Simulation summary

Task: estimate the AM05 result for Ti2MoCu in Fm-3m, No. 225.
Answer: density of states within about 0.2 eV of the Fermi level 0.802 states/eV per atom and mean Fermi velocity 3.614 10⁵ m/s

Q: What does B3PW91 give for MnC2N2S2 in C2/m, No. 12 (spins 120° spiral)?
A: The largest spin moment on one atom is 4.451 μB and the energy relative to the parallel start is -37.27 meV per Mn atom.
As measured, MnC2N2S2 (C2/m) has an ordered moment of 4.02 μB (for Mn, 1.5 K, neutron powder diffraction).

Q: What does r2SCAN give for Ga2Al6N6AsP in Cm, No. 8 (+1% uniaxial strain along [100])?
A: The lattice constant a is 10.80 Å, the lattice constant b is 6.605 Å, the lattice constant c is 7.905 Å, the density is 3.923 g/cm³, the mean distance to the nearest neighbour is 1.963 Å and the shortest distance from P to its first shell of neighbours is 2.229 Å.

Task: estimate the rSCAN result for RuAl3Co2 in P3m1.
Answer: magnetic moment 0.4 μB per atom

Task: estimate the PBEsol result for Li8SF6 in R-3, No. 148.
Answer: formation energy -2.6 eV per atom

Task: estimate the r2SCAN result for ZrFeRhGa in F-43m.
Answer: density of states within about 0.2 eV of the Fermi level 0.102 states/eV per atom, shear modulus (Hill average) 100.1 GPa, Young's modulus (Hill average) 256.4 GPa, elastic constant C11 320.5 GPa, elastic constant C12 131.5 GPa and elastic constant C44 104.0 GPa

Task: estimate the r2SCAN result for C7H5P in Pc (+0.5% uniaxial strain along [010]) (remark: doubtful: the cell may not be fully relaxed).
Answer: electron effective mass 2.38 electron masses

Q: What does r2SCAN give for LiAl2TaO6 in R-3, No. 148?
A: The formation energy is -3.0 eV per atom.